Computed values

formula; symmetry; case; measured; theory; theoretical band gap [eV]
H₂Sb₂HfO₆; P3̄m1; at 6 GPa; -; GW (G₀W₀@PBE); 4.12
hafnium molybdenum oxide HfMoO₅; C2/m; -0.8% uniaxial strain along [100]; -; PBEsol; 1.92
TeGeO4; Cmmm; -; -; r2SCAN+rVV10; 0.71
Sn₂Si₅Ge; P3m1; +1% uniaxial strain along [11-20], other dimensions held; -; r2SCAN; 0.00
gallium scandium nitride GaSc₃N₄; P4̄3m; -; -; r2SCANh; 3.12
In3GaSe4; P3m1; -; -; r2SCAN+D3(BJ); 0.73
hexagonal GaN; -; -; band gap 3.39 eV (300 K); mBJ; 2.91
calcium chromium oxide CaCrO₄; I4₁/amd; -1.5% biaxial strain in the (001) plane; -; mBJ; 2.89
indium aluminum oxide InAl₃O₆; R3; +2.4% biaxial strain in the (0001) plane, other dimensions held; -; PBEsol; 3.23
layered LiCoO₂; -; +3% uniaxial strain along [0001]; -; GW (G₀W₀@PBEsol); 1.83
gamma-Si₃N₄; -; +1.5% biaxial strain in the (001) plane; unstrained Si3N4 (γ, spinel, Fd-3m): band gap 5.05 eV (direct); r2SCAN; 3.72
Ge4SSe3; Pm; -; GeS0.25Se0.75 (alloy, Pnma): band gap 1.27 eV (nanostructure, diffuse reflectance); PBEsol0; 2.16
intermetallic Co₂FeAl; Cmmm; Cmmm order with 50% unlike pairs; -; PBE; 0.00
intermetallic MoCu₂Al; F4̄3m; on the lattice of NiCu2Al; -; PBE; 0.00
In2Ga3N2As3; Imm2; -; -; PBE; 0.00
tungstenite (WS₂); P6₃/mmc; -; band gap 1.32 eV (indirect, bulk); LDA (VWN); 0.92
GaAl₃B₂N₆; P3m1; -; -; HSE06@PBE; 5.01
intermetallic LaBi₂; Cmce; +1% biaxial strain in the (010) plane; -; PBEsol; 0.00
GeSi₃; R3m; at 2 GPa; -; B3PW91; 1.61
TaNbSe5; Imma; -; -; PBEsol; 0.00
intermetallic Fe₃Pb; Fm3̄m; -; -; r2SCAN; 0.00
Cd₃In₂GeO₈; Cm; -1.5% biaxial strain in the (001) plane, other dimensions held; -; PBEsol; 0.35
tungsten molybdenum telluride WMoTe₄; Pmmn; -1.5% uniaxial strain along [001]; -; rVV10; 0.75
scandium indium oxide Sc₃InO₆; R3; -; -; PBE; 3.82
zirconium sulfide ZrS₂; -; sheet, on the lattice of ZrSe2; -; HSE06; 2.29
indium scandium oxide InScO₃; P6₃/mmc; -; -; HSE06; 4.00
mercury indium gallium selenide HgInGaSe₄; Aem2; -; -; PBE0@PBE; 1.78
periclase (MgO); -; -; band gap 8.0 eV (probably optical gap); r2SCANh; 6.49
ThCr2Si2-type BaRh₂As₂; I4/mmm; -; -; rSCAN; 0.00
hafnium zirconium selenide HfZrSe₄; P2₁/m; -2% uniaxial strain along [100]; -; HSE06@PBE; 1.52
Sn2Pb3Si3; R3m; +2% biaxial strain in the (0001) plane; -; PBEsol; 0.00
barium samarium copper oxide Ba₂SmCu₃O₇; Pmmm; -1.2% biaxial strain in the (001) plane; -; PBEsol; 0.00